Computed values

Task: estimate the HSE result for orthorhombic HfTaMo₄ (Cmmm).
Answer: cell volume per atom 16.6 Å3/atom

Q: What does LAK give for tetragonal Li₂TlPO₄ (I4̄2m) (-1.5% axial strain in the [100] direction)?
A: The cell volume per atom is 12.7 Å3/atom.

Task: estimate the HSE12s result for Ca4Sc6O13 (I-43m) (remark: without LO-TO splitting).
Answer: highest optical phonon frequency at Γ 716 cm-1

Task: estimate the HISS result for rhombohedral Y₂GeSe (R3̄m).
Answer: calculated energy band gap 0.00 eV

Task: estimate the HISS result for hexagonal HfAu₅ (P6̄2m).
Answer: electronic density of states near the Fermi level (within about 0.2 eV) 0.410 states/eV per atom, Voigt–Reuss–Hill shear modulus 45.07 GPa, Young's modulus (Voigt–Reuss–Hill average) 123.5 GPa, stiffness matrix element C11 253.9 GPa, stiffness matrix element C12 141.7 GPa and stiffness matrix element C13 102.3 GPa

Q: What does HISS give for Ti2SiGeO8 (I-4m2) (on the lattice of Hf2SiGeO8)?
A: The calculated smallest direct gap is 4.659 eV.

Q: What does r²SCAN give for tetragonal Al₃BN₂P₂ (P4̄m2)?
A: The calculated energy band gap is 0.71 eV.

Experimentally, SrO (Fm-3m) has a highest zone-centre phonon of 227 cm⁻¹ (infrared dielectric response).
Task: estimate the DFT-LDA result for hexagonal SrO (strontium oxide) (P6₃/mmc) (P63/mmc symmetry prior to optimization) (remark: without LO-TO splitting).
Answer: highest optical phonon frequency at Γ 337 cm-1